First-principles data

Within MACE-MPA-0 (machine-learned potential), YCuSb2 (No. 129) is found to have a volume of 23 Å³ per atom. Within DFT (LDA), a sheet of BiSF (Pnma) (1 layer) is found to have an ionization energy of 6.2 eV. MnO2 (Fd-3m) was studied in GAM (remark: not the ground state), where its largest spin moment on one atom equals 3.129 μB. Experiment gives MnO2 (P42/mnm) an ordered moment of 2.34 μB (for Mn). Ag2Cu4O7F (No. 1) (middle pair) was studied in SevenNet-0 (machine-learned potential), where its interaction energy of the pair (negative for attraction) equals -0.006 eV. Within TM, the (110) surface of CaY2Pd (P4/mmm) (7.5 Å film) is found to have a density of states within about 0.2 eV of the Fermi level of 1.008 states/eV per atom. The (110) face of Hf3FeRh2 (No. 123) (8.8 Å film) was studied in DFT (PBEsol), where its work function equals 4.2 eV. A neutral K interstitial defect in cubic BaSi2 (24-atom cell, Si-rich) was studied in PET-OMat-S (machine-learned potential), where its formation energy equals 4.1 eV. Within optB86b-vdW, Hg substituting for Li in Li2Cu2TeO6 (No. 12) (1 in 8) (remark: doubtful: it includes the strain energy of another functional's geometry) is found to have a substitution energy of 4.4 eV.